Computed values

When InSn in P3m1 (4 + 4 superlattice) is calculated with DFT (PBEsol), the V/N is 25.8 Å³ per atom.
We ran DFT (LDA) on NbWSe<sub>2</sub>S<sub>2</sub> in P3m1 (superlattice with 2/2 periodicity) and found that its calculated energy band gap is 0.00 eV.
We ran rev-vdW-DF2 on an atomically thin sheet of tungsten telluride (WTe<sub>2</sub>) and found that its EA is 3.84 eV.
When SrBaHfSnO<sub>6</sub> in P4/mmm (superlattice with 2/2 periodicity) is calculated with DFT (LDA), the m<sub>h</sub>* (harmonic average over directions) is 1.329 m0.
We ran DFT (PBEsol) on cubic perovskite BZO (remark: doubtful: it includes the strain energy of another functional's geometry) and found that its ΔE<sub>f</sub> is -3.39 eV/atom. Experiment gives it a formation enthalpy of -1780 kJ/mol (298 K, Barin's thermochemical tables).
When an atomically thin sheet of SnZnTe<sub>2</sub> is calculated with PBEsol+D3(BJ), the calculated energy band gap is 1.01 eV.
When Ca<sub>3</sub>Pb in Pm-3m is calculated with DFT (PBE) (remark: doubtful), the electronic density of states near the Fermi level (within about 0.4 eV) is 0.357 states/eV per atom.
When 2H-cuprous aluminate in P6<sub>3</sub>/mmc is calculated with PW91 (remark: doubtful: it includes the strain energy of another functional's geometry), the ΔE<sub>f</sub> is -2.08 eV/atom.
When an atomically thin sheet of MnBi<sub>2</sub>Te<sub>4</sub> is calculated with PBE+D3(BJ), the maximum site-projected spin moment is 4.062 μ_B.
We ran PBE+D3(BJ) on an atomically thin sheet of gallium(II) telluride (GaTe) and found that its EA is 3.79 eV.
We ran DFT (r2SCAN) on SrSeS in Cmme (superlattice with 2/2 periodicity) and found that its V/N is 29.0 Å³ per atom.
We ran DFT (PBE) on HfMgZn<sub>4</sub> in Pmma (superlattice with 2/2 periodicity) and found that its ΔE<sub>f</sub> is -0.17 eV/atom.
When palladium diarsenide (PdAs<sub>2</sub>) in C2/c is calculated with DFT (PBE), the K<sub>0</sub> is 74 GPa.
We ran DFT (PBE) on lanthanum yttrium oxide (LaYO<sub>3</sub>) in P3m1 (superlattice with 1/1 periodicity) and found that its ε<sub>s</sub> is 24.3. Measurements on LaYO3 (Pnma) find a static permittivity of 29 (film, La2O3 and Y2O3 combined 1:1).
When ordered Sn<sub>0.5</sub>Ge<sub>0.25</sub>Si<sub>0.25</sub>O<sub>2</sub> in I-4 is calculated with DFT (PBEsol), the ΔE<sub>f</sub> is -1.92 eV/atom.
We ran DFT (PBE) on PdPtGeSi in Pc (2 + 2 superlattice) and found that its ΔE<sub>f</sub> is -0.51 eV/atom.